1. rock salt GaN with Mg on 16.7% of the cation sites and Nb on 8.33% of the cation sites, stress-free, one quasi-random Ga36Mg8Nb4N48 cell: r2SCAN meta-GGA (remark: not checked against measurements) a-axis length 4.269 Å
2. wurtzite-structure AlN with 18.8% cation-site occupancy by silicon and 6.25% charge-compensating metal-site vacancies, stress-free, one quasi-random Al36Si9N48 cell: DFT (PBEsol) (remark: not checked against measurements) a-axis length 3.085 Å, c-axis length 4.951 Å
3. polar orthorhombic (Pca21) HfO2 with Sb on 18.8% of the cation sites and compensating vacancies on 4.69% of the O sites, stress-free, one quasi-random Hf26Sb6O61 cell: DFT (PBEsol) (remark: not checked against measurements) a-axis length 5.308 Å, lattice constant b 5.065 Å, c-axis length 5.104 Å
4. wurtzite-structure GaN with 6.25% cation-site occupancy by germanium and 2.08% charge-compensating metal-site vacancies, stress-free, one quasi-random Ga44Ge3N48 cell: r2SCAN meta-GGA (remark: not checked against measurements) a-axis length 3.182 Å, c-axis length 5.181 Å
5. BaPb3-type YAl3: r2SCAN meta-GGA hexagonal lattice constant a 6.200 Å, c (hexagonal axes) 20.994 Å
6. zb-AlN with 6.25% of the cations replaced by Zn and 2.08% of the N sites left vacant for charge compensation, stress-free, one quasi-random Al45Zn3N47 cell: r2SCAN meta-GGA (remark: not checked against measurements) a-axis length 4.391 Å
7. layered hexagonal phase of AlN containing zinc at 8.33% and hafnium at 8.33% of the cation sites, constrained to stay flat, stress-free, one quasi-random Al40Zn4Hf4N48 cell: r2SCAN meta-GGA (remark: not checked against measurements) a-axis length 3.338 Å, c-axis length 4.263 Å
8. polar Pca2₁ ZrO2 containing Ba on 6.25% of cation sites together with compensating O-site vacancies on 3.12% of O sites, (001) film at +2% biaxial strain, one quasi-random Zr30Ba2O62 cell: r2SCAN meta-GGA (remark: not checked against measurements) a-axis length 5.438 Å, lattice constant b 5.173 Å, c-axis length 5.109 Å
9. Ga-doped wurtzite AlN with Ga on 83.3% of cation sites, stress-free, one quasi-random Ga40Al8N48 cell: HSE06 hybrid DFT (remark: not checked against measurements) a-axis length 3.170 Å, c-axis length 5.147 Å
10. perovskite CaTiO3 with 1 Sc for Ti and 1 Nb for Ti in 8 formula units, lowest arrangement found, stress-free, space group P1, pseudocubic axes a ≤ b ≤ c: r²SCAN+rVV10 (remark: not checked against measurements) unit-cell dimension a 3.831 Å, lattice parameter b 3.843 Å, cell length c 3.850 Å, formula-unit volume 56.67 Å³, average M–X–M angle between connected octahedra 152.4 deg, maximum angular distortion of the unit cell from 90° 1.2 deg
11. Au2ScAl [No. 225]: DFT (PBEsol) (remark: the lattice has imaginary phonons at 295 K in one or more functionals) unit cell dimension a 6.5089 Å; vs observed: a = 6.526 Å (polycrystal, powder X-ray diffraction)
12. Li2IrGa [No. 216]: DFT (PBEsol) unit cell dimension a 5.918 Å
13. rock salt ZnO with Be on 4.17% of the cation sites, stress-free, one quasi-random Zn46Be2O48 cell: DFT-LDA (remark: not checked against measurements) a-axis length 4.207 Å
14. superlattice built from repeated rutile TiO2/SnO2 (100) bilayers, 2 and 1 cation planes in turn, stress-free, space group Pnn2, the ideal rutile cell's axes: DFT (PBEsol) (remark: not checked against measurements; the rutile cell can't hold a distortion that may lower it) unit-cell dimension a 4.664 Å, lattice parameter b 4.659 Å, cell length c 3.035 Å, formula-unit volume 32.98 Å³
15. Mg-Ge co-doped wurtzite AlN with 12.5% Mg and 12.5% Ge on the cation sites, stress-free, one quasi-random Al36Mg6Ge6N48 cell: r²SCAN+rVV10 (remark: not checked against measurements) a-axis length 3.137 Å, c-axis length 5.026 Å
16. Ge [No. 227]: DFT (PBEsol) unit cell dimension a 5.675 Å
17. polar orthorhombic (Pca21) ZrO2 with Y on 6.25% of the cation sites and Nb on 6.25% of the cation sites, (001) film at +2% biaxial strain, one quasi-random Zr28Y2Nb2O64 cell: r2SCAN meta-GGA (remark: not checked against measurements) a-axis length 5.398 Å, lattice constant b 5.182 Å, c-axis length 5.056 Å
18. Heusler Cu2ZrAl [No. 225]: RPBE unit cell dimension a 6.3019 Å; vs observed: a = 6.216 Å
19. polar Pca2₁ ZrO2 containing Gd on 18.8% of cation sites together with compensating O-site vacancies on 4.69% of O sites, stress-free, one quasi-random Zr26Gd6O61 cell: HSE06 hybrid DFT (remark: not checked against measurements; the polar phase is strongly distorted; a more distorted form of the stress-free polar phase is lower) a-axis length 5.259 Å, lattice constant b 5.141 Å, c-axis length 5.174 Å
20. strontium-doped TiO2 anatase (2 Sr in place of titanium and 2 vacant oxygen sites in 8 formula units), lowest arrangement found, stress-free, space group P-1, the ideal anatase cell's axes a ≤ b: DFT (PBEsol) (remark: not checked against measurements; the anatase cell is probably only metastable; the anatase cell is partly reconstructed) unit-cell dimension a 3.720 Å, lattice parameter b 4.002 Å, cell length c 10.785 Å, formula-unit volume 39.93 Å³, maximum angular distortion of the unit cell from 90° 4.2 deg
21. polar Pca2₁ Hf0.5Zr0.5O2 containing Yb on 12.5% of cation sites together with compensating O-site vacancies on 3.12% of O sites, stress-free, one quasi-random Hf14Zr14Yb4O62 cell: DFT (PBEsol) (remark: not checked against measurements) a-axis length 5.238 Å, lattice constant b 5.065 Å, c-axis length 5.108 Å
22. cation–anion codoped Pca2₁ HfO2 (Nb on 6.25% of cation sites, N on 3.12% of anion sites), stress-free, one quasi-random Hf30Nb2O62N2 cell: DFT-LDA (remark: not checked against measurements) a-axis length 5.180 Å, lattice constant b 4.968 Å, c-axis length 4.996 Å
23. polar Pca2₁ Hf0.5Zr0.5O2 containing Sc on 12.5% of cation sites together with compensating O-site vacancies on 3.12% of O sites, (111) film at 0% biaxial strain, one quasi-random Hf14Zr14Sc4O62 cell: DFT-LDA (remark: not checked against measurements; the polar phase is strongly distorted) a-axis length 5.145 Å, lattice constant b 5.009 Å, c-axis length 5.037 Å
24. epsilon-NiIn [No. 191]: DFT (PBEsol) unit cell dimension a 5.1931 Å, unit cell dimension c 4.3103 Å; vs observed: a = 5.2, c = 4.34 Å (ε, B35, phase stable below 840 C)
25. w-ZnO with 4.17% S on the anion sublattice, stress-free, Zn48O46S2 cell: r2SCAN meta-GGA (remark: not checked against measurements) a-axis length 3.257 Å, c-axis length 5.251 Å
26. layered hexagonal (held flat) AlN with Gd on 33.3% of the cation sites, clamped to the wurtzite phase's (0001) plane at +2% biaxial strain, one quasi-random Al32Gd16N48 cell: r²SCAN+rVV10 (remark: not checked against measurements) a-axis length 3.417 Å, c-axis length 4.893 Å
27. layered hexagonal (held flat) Ga0.75Sc0.25N with compensating vacancies on 2.08% of the cation sites and compensating vacancies on 2.08% of the N sites, stress-free, one quasi-random Ga35Sc12N47 cell: r2SCAN meta-GGA a-axis length 3.419 Å, c-axis length 4.607 Å
28. layered hexagonal polymorph of Al0.67Sc0.33N (kept unbuckled) containing 2.08% titanium in its cation sublattice and 2.08% carbon in its anion sublattice, stress-free, one quasi-random Al31Sc16TiCN47 cell: r²SCAN+rVV10 (remark: not checked against measurements) a-axis length 3.435 Å, c-axis length 4.288 Å
29. polar o-ZrO2 with 6.25% of the cations replaced by C, stress-free, one quasi-random Zr30C2O64 cell: r²SCAN+rVV10 (remark: not checked against measurements) a-axis length 5.265 Å, lattice constant b 5.072 Å, c-axis length 5.082 Å
30. wurtzite AlN with Mg on 4.17% of the cation sites and Zr on 4.17% of the cation sites, stress-free, one quasi-random Al44Mg2Zr2N48 cell: DFT (PBEsol) (remark: not checked against measurements) a-axis length 3.147 Å, c-axis length 4.999 Å
31. layered hexagonal (held flat) Ga0.75Sc0.25N with Y on 8.33% of the cation sites, stress-free, one quasi-random Ga32Sc12Y4N48 cell: r²SCAN+rVV10 (remark: not checked against measurements) a-axis length 3.474 Å, c-axis length 4.606 Å
32. Ga-doped wurtzite Al0.75Sc0.25N with Ga on 16.7% of cation sites, (0001) film at +2% biaxial strain, one quasi-random Al28Sc12Ga8N48 cell: r2SCAN meta-GGA (remark: not checked against measurements) a-axis length 3.296 Å, c-axis length 4.964 Å